First-principles data

- CuAu-ordered InGaSb₂ (space group No. 115): DFT-LDA cell volume per atom 30.5 Å³/atom
- B1 LuS: DFT (PBE) cell volume per atom 19.5 Å³/atom [measured: volume 18.82 Å³/atom (diffraction)]
- NbWCo6 (space group P-6m2): MACE-MPA-0 (machine-learned potential) cell volume per atom 11.9 Å³/atom
- α-Ti (space group No. 194): r2SCAN meta-GGA cell volume per atom 17.4 Å³/atom [measured: volume 17.66 Å³/atom (diffraction)]